* In5AlP4Sb2 in Cm, +0.5% uniaxial strain along [010]: optPBE-vdW calculated E_g 0.00 eV
* ZrMoWO8 in Cm, under 12 GPa pressure: evGW@r2SCAN calculated E_g 5.19 eV
* alpha-diarsenic tritelluride: HSE06+D3(BJ) calculated E_g 0.76 eV [experimental value: band gap 1.0 eV (298 K)]
* Mn3Co2PtNi2 in Fmm2: HSEsol calculated E_g 0.00 eV
* ordered Cd0.75Hg0.25Se in R3m: HSE06 calculated E_g 0.87 eV
* ScNi2Al5 in Immm: PBEsol calculated E_g 0.00 eV
* Cu4Si in I4/m, uniaxial [110] strain of -1%: HSE12 calculated E_g 0.00 eV
* C6Br6 in P2_1/c, lattice fixed to that of C6Cl6: rVV10 calculated E_g 2.19 eV
* monoclinic AgCNS, strained +2.25% in shear between [100] and [010]: PBEsol (remark: doubtful: it relaxed to a cell whose proportions differ from the given one's by over 8%) calculated E_g 2.21 eV [experimental value: AgCNS (C2/c): band gap 3.4 eV (powder, nanostructure, diffuse reflectance)]
* YSeCl in Pmmn: LDA calculated E_g 2.17 eV
* LaAuO3 in Ama2, lattice fixed to that of LaCuO3: HSE06 calculated E_g 3.67 eV
* Na2AuCoO4 in Pm: DD-r2SCANH calculated E_g 4.07 eV
* cobalt metal (Co) in Cmcm, spin-polarized, FM: HSE12 calculated E_g 0.00 eV [experimental value: Co (P63/mmc): band gap 0 eV (a metal, no gap)]
* W4N3 in Cmmm: HSE06 calculated E_g 0.00 eV
* ZrMo2Se4Te2 in Cm, +3% biaxial strain in the (010) plane, other dimensions held: HISS+SOC calculated E_g 0.00 eV
* CdMoN2 in P6_3mc, uniaxial [0001] strain of -0.5%: v2-sregTM calculated E_g 0.00 eV
* Ti6CuP2 in P-62m: HSE06 calculated E_g 0.00 eV
* BaAsO3 in Fm-3m: v2-sregTM calculated E_g 0.72 eV
* FrNa2LiCu2P2 in C2/m, under 2 GPa pressure: B3PW91 (remark: doubtful) calculated E_g 1.51 eV
* YAuZn2Ge in I4mm, lattice fixed to that of CaAuZn2Ge: r2SCAN calculated E_g 0.00 eV
* Li2CaGeSe4 in I-42m, lattice fixed to that of Li2PbGeSe4: GW (G₀W₀@HSE06) calculated E_g 2.81 eV
* ZrIrCuAl in P-43m: LDA calculated E_g 0.00 eV
* ScNiGa in P-62m: BEEF-vdW calculated E_g 0.00 eV
* Ga2B3NSb4 in R3m: HSE06 calculated E_g 0.00 eV